Q: What does PBE0 give for PbGeSe3 [Cm, #8]?
A: The calculated E_g is 0.61 eV.

Q: What does B3LYP give for Co4GeSi3 [R3] (at 5 GPa) (remark: doubtful: the step to a band edge, which was taken from another method's bands, may not hold here)?
A: The calculated E_g is 0.58 eV.

Task: estimate the HSE06@PBE result for orthorhombic Sb2Se3 [Pnma, #62] (under biaxial strain of +2% in the (100) plane).
Answer: calculated E_g 1.45 eV
Experimentally, unstrained Sb2Se3 (Pnma) has a band gap of 1.2 eV (300 K).

Q: What does HSE06@PBE give for NaBr [Fm-3m, #225] (same cell size and shape as NaCl)?
A: The calculated E_g is 6.01 eV.
Experimentally, unstrained NaBr (NaCl structure, Fm-3m) has a band gap of 7.5 eV (approximate value).

Task: estimate the LDA result for AgAl7 [Pmmm].
Answer: calculated E_g 0.00 eV

Task: estimate the GW (G₀W₀@PBE) result for sinoite (Si2N2O).
Answer: calculated E_g 7.09 eV

Task: estimate the HSE06@PBE result for rutile SnO2 [P42/mnm, #136].
Answer: calculated E_g 2.38 eV
As measured, it has a band gap of 3.6 eV (0 K).

Task: estimate the PBE result for Ba2ZrTiO6 [P4/mmm, #123].
Answer: calculated E_g 2.23 eV
Experiment gives Ba2ZrTiO6 (alloy, Pm-3m) a band gap of 3.3 eV (diffuse reflectance).

Q: What does HSE03 give for SiGeO4 [Cmmm, #65]?
A: The calculated E_g is 4.82 eV.

Task: estimate the PBE0@PBE result for CsLiMoO4 [F-43m, #216].
Answer: calculated E_g 6.84 eV
In the lab, it shows an optical gap of 4.2 eV (single crystal, optical absorption edge).

Q: What does PBE+U+D3(BJ) give for Zr3TiSe8 [Pmm2, #25] (remark: doubtful: it relaxed to a cell whose proportions differ from the given one's by over 8%)?
A: The calculated E_g is 0.58 eV.

Task: estimate the PBEsol result for SnSiO4 [Cmmm, #65] (+6.75% shear deformation between [001] and [010]).
Answer: calculated E_g 2.02 eV

Task: estimate the GW (G₀W₀@PBE) result for SnSi5C6 [C2, #5].
Answer: calculated E_g 2.18 eV

Task: estimate the HSE06 result for ScInGa2O6 [R3, #146].
Answer: calculated E_g 4.16 eV

Q: What does optB88-vdW give for W4Se3Te5 [Pm, #6] (under biaxial strain of +1% in the (001) plane)?
A: The calculated E_g is 0.00 eV.

Task: estimate the RPBE result for Li2Ga2SiGe3O12 [P1].
Answer: calculated E_g 3.20 eV